Calculated properties

AuSb2GaSe5 (space group P3m1) by r2SCAN+rVV10 => electronic DOS in a window of about ±0.2 eV centered on the Fermi energy 0.200 states/eV per atom
NbRhCo2 (space group P4/mmm) by LDA (VWN) => electronic DOS in a window of about ±0.2 eV centered on the Fermi energy 0.873 states/eV per atom, average vF 3.160 10⁵ m/s
LaYPt4Si4 (space group Cmmm), +0.5% uniaxial strain along [100] by r2SCAN => electronic DOS in a window of about ±0.2 eV centered on the Fermi energy 0.333 states/eV per atom, elastic strain energy 0.039 meV per atom, axial stress under uniaxial loading (tensile positive) 0.336 GPa
Ni (space group Im-3m) by PBEsol => electronic DOS in a window of about ±0.2 eV centered on the Fermi energy 1.761 states/eV per atom, average vF 2.513 10⁵ m/s, spin polarization near the Fermi level -68.58 %, largest local magnetic moment (spin contribution) 0.588 Bohr magnetons [experiment: Ni (Fm-3m): ordered moment = 0.62 μB (for Ni, neutron scattering)]
PtPd2NiSi4 (space group Pm) by MACE-MPA-0 (machine-learned potential) (remark: without LO-TO splitting) => highest phonon wavenumber at q = 0 (without LO–TO splitting) 374 1/cm
ordered InBr0.5I0.5 (space group Cm) by LDA => d_min(Br–first shell) 2.981 angstrom, longest Br–X distance (X = first-shell neighbor) 3.255 angstrom
corundum-type In2O3 (space group R-3c), +2% biaxial strain in the (0001) plane by LAK => calculated VBM–CBM gap 1.55 eV [experiment: unstrained In2O3 (corundum (α), R-3c): optical gap = 3.7 eV]
AlNbO4 (space group P2_1/c) by PBE => mean atomic volume 9.6 Å³/atom
MnFe5 (space group P-3m1), +1.5% biaxial strain in the (0001) plane by MACE-MPA-0 (machine-learned potential) => elastic strain energy 5.466 meV per atom, average in-plane stress (tensile positive) 5.012 GPa
InCo3BiS2 (space group R-3m), -1.5% biaxial strain in the (0001) plane by MACE-MPA-0 (machine-learned potential) => elastic strain energy 3.581 meV per atom, average in-plane stress (tensile positive) -2.376 GPa
YScGa2O6 (space group P-3m1), -3% biaxial strain in the (10-10) plane by CHGNet 0.3.0 (machine-learned potential) => elastic strain energy 14.60 meV per atom, average in-plane stress (tensile positive) -6.587 GPa
Lu2CdS4 (space group Fd-3m) by MACE-MPA-0 (machine-learned potential) => incompressibility 66 GPa